Simulation summary

* ZnGa₄As₄S [R3m, #160]: r2SCAN meta-GGA conduction-band effective mass 0.07 m0
* MgIr4 [I4/m], (110) surface, 17.2 Å film: HSE06 hybrid DFT average DOS within approximately ±0.2 eV of the Fermi level 0.477 states/eV per atom
* ScAuAg [P4/nmm], (100) surface, 5.3 Å film: r2SCAN meta-GGA WF 3.83 eV
* Sr3SiO [Pnma]: HSE06 hybrid DFT computed lowest direct bandgap 0.785 eV; vs observed: band gap = 0.84 eV (powder, diffuse reflectance)
* Ti₅VSn₂O₂ [Amm2, #38]: optPBE-vdW average DOS within approximately ±0.4 eV of the Fermi level 0.788 states/eV per atom
* Sc₄Zn₃Al [R-3m, #166]: vdW-DF-C09 average DOS within approximately ±0.2 eV of the Fermi level 0.799 states/eV per atom
* TiMo₃Ge₇Si [Pm, #6]: vdW-DF-cx average DOS within approximately ±0.4 eV of the Fermi level 0.425 states/eV per atom
* barium indium oxide (Ba₂In₂O₅) [Pmm2, #25], neutral barium vacancy (V_Ba), simulation box of 36 atoms: HSE06 hybrid DFT (remark: doubtful: the moment doesn't fit the electron count, so bands are partly filled on this k-mesh) computed maximum gap around the Fermi energy 1.682 eV, computed energy gap between occupied and unoccupied states 0.000 eV, total spin moment m_s of the cell 1.5 Bohr magnetons, maximum site-projected spin moment 0.575 Bohr magnetons; vs observed: Ba2In2O5 (Ima2): optical gap = 2.94 eV (at an unstated temperature, by diffuse reflectance spectroscopy, on a polycrystal)
* SnGeSi₁₀ [Pmm2, #25], phosphorus atom occupying a silicon lattice site (P_Si) (site 8 of 10), 1 in every 20 substituted: AM05 (remark: doubtful) total spin moment m_s of the cell 0.092 Bohr magnetons, maximum site-projected spin moment 0.008 Bohr magnetons
* RuNiAl₁₂ [Amm2, #38], neutral aluminum vacancy (V_Al) (next to 9 Al, 1 Ni and 1 Ru), simulation box of 28 atoms: HISS (remark: doubtful: a label or description may not fit the structure that was computed) average DOS within approximately ±0.4 eV of the Fermi level 0.286 states/eV per atom
* RhGa₄Al [I4/mcm, #140]: HSE06 hybrid DFT θ_D from elastic constants 285.8 K
* In₇Te₁₀ [R32, #155]: WC computed maximum gap around the Fermi energy 0.810 eV, computed energy gap between occupied and unoccupied states 0.810 eV
* IrIn₃ [P4₂/mnm, #136], germanium atom occupying an indium lattice site (Ge_In) (8-fold site), 1 in every 24 substituted: DFT (PBEsol) ΔE_sub 0.66 eV
* Ta3Mo [Pmma], neutral Ta vacancy (site 1 of 3), 32-atom cell: SCAN+rVV10 average DOS within approximately ±0.4 eV of the Fermi level 1.016 states/eV per atom
* V3Cr3Ge2 [R32], (10-10) surface, 5.6 Å film: DFT (PBEsol) (remark: doubtful) WF 4.26 eV
* Zn₃AsBr₂I [Pm, #6], neutral iodine self-interstitial (Iᵢ), 28-atom simulation cell, with respect to the elemental phases: r2SCAN meta-GGA formation energy E_f 1.27 eV